Q: What does r²SCAN give for tetragonal sodium zinc selenide Na2ZnSe2 [I-42d]?
A: The E_form is -1.1 eV per atom.

Q: What does r²SCAN give for monoclinic thorium hafnium oxide ThHfO4 [C2/c]?
A: The E_form is -3.9 eV per atom.

Task: estimate the r²SCAN result for orthorhombic Ca6GeN2Se [Cmmm].
Answer: E_form -1.2 eV per atom

Task: estimate the r2SCAN+rVV10 result for orthorhombic barium iron sulfide BaFe2S4 [Imm2].
Answer: E_form -1.1 eV per atom

Q: What does r²SCAN give for cubic spinel CdIn2O4?
A: The E_form is -1.7 eV per atom.

Q: What does r²SCAN give for trigonal ThBe2Sn2 intermetallic [P-3m1]?
A: The E_form is -0.1 eV per atom.

Q: What does r2SCAN+rVV10 give for tetragonal strontium titanium nitride SrTiN2 [P4/nmm]?
A: The E_form is -1.7 eV per atom.

Task: estimate the r2SCAN+rVV10 result for orthorhombic TaNbN2Cl2 [Pmmn].
Answer: E_form -1.4 eV per atom

Measurements on ZnGeAs2 (I-42d) find a formation enthalpy of -73.2 kJ/mol.
Q: What does HSE06 give for chalcopyrite ZnGeAs2?
A: The E_form is -0.2 eV per atom.

Q: What does PBEsol give for tetragonal calcium iridium beryllium silicide CaIr2BeSi [I4mm]?
A: The E_form is -0.7 eV per atom.

Experimentally, LaPt (Cmcm) has a formation enthalpy of -199 kJ/mol (298 K, high temperature calorimetry).
Task: estimate the r2SCAN+rVV10 result for cubic LaPt intermetallic [Fm-3m].
Answer: E_form -1.2 eV per atom

Q: What does r²SCAN give for orthorhombic Sc2Zr2MoTc7 intermetallic [Pmmm]?
A: The E_form is -0.2 eV per atom.

Q: What does r²SCAN give for orthorhombic cobalt nickel beryllium boride Co2NiBe2B [Cmcm]?
A: The E_form is -0.3 eV per atom.

Q: What does PBE give for cubic potassium antimonide KSb2 [Fd-3m]?
A: The E_form is -0.3 eV per atom.

Q: What does r2SCAN+rVV10 give for AgBTe2 [I-42d]?
A: The E_form is 0.1 eV per atom.

Q: What does PBEsol give for hexagonal ZrP [P63/mmc]?
A: The E_form is -1.5 eV per atom.

Q: What does r²SCAN give for hexagonal thorium gold silicide ThAuSi [P-6m2]?
A: The E_form is -0.8 eV per atom.

Task: estimate the PBEsol result for triclinic Ag4TeSe3S4 [P1].
Answer: E_form 0.0 eV per atom

Measurements on H2MoO4 (white, P-1) find a formation enthalpy of -250 kcal/mol (298 K).
Q: What does r²SCAN give for MoO3·H2O [P21]?
A: The E_form is -1.6 eV per atom.

Q: What does r²SCAN give for trigonal lanthanum indium oxide LaInO2 [P-3m1]?
A: The E_form is -2.5 eV per atom.

Task: estimate the r2SCAN+D4 result for orthorhombic HCN [Imm2].
Answer: E_form 0.3 eV per atom

Task: estimate the rev-vdW-DF2 result for ThGeTe4 [Cmc21].
Answer: E_form -0.6 eV per atom

Q: What does r2SCAN+rVV10 give for cubic Na2CuSbSe3 [P213]?
A: The E_form is -0.7 eV per atom.

Task: estimate the r²SCAN result for orthorhombic cesium scandium oxide CsScO2 [Pna21].
Answer: E_form -2.9 eV per atom

Task: estimate the r²SCAN result for orthorhombic ErGa4 intermetallic [Imma].
Answer: E_form -0.4 eV per atom

Task: estimate the r²SCAN result for hexagonal magnesium titanium aluminum boride Mg6TiAlB4 [P-6m2].
Answer: E_form -0.3 eV per atom

Experimentally, NaVO3 (monoclinic, C2/c) has a formation enthalpy of -2.378 eV/atom (298 K).
Q: What does r²SCAN give for rhombohedral sodium vanadium oxide NaVO3 [R3c]?
A: The E_form is -2.4 eV per atom.

Q: What does r²SCAN give for B20 CoGe [P213]?
A: The E_form is 0.0 eV per atom.

Task: estimate the r2SCAN+rVV10 result for tetragonal thallium magnesium selenide Tl2MgSe2 [P-4m2].
Answer: E_form -0.8 eV per atom

Measurements on Na3AlF6 (P21/c) find a formation enthalpy of -3312 kJ/mol (298 K, Kubaschewski's thermochemical tables).
Task: estimate the r2SCAN+rVV10 result for monoclinic sodium aluminum fluoride Na3AlF6 [C2/m].
Answer: E_form -3.3 eV per atom

Q: What does r²SCAN give for rhombohedral potassium aluminum fluoride KAlF4 [R-3m] (no spin)?
A: The E_form is -3.5 eV per atom.

Task: estimate the r2SCAN+rVV10 result for monoclinic SrCaIBr3 [Pc].
Answer: E_form -2.2 eV per atom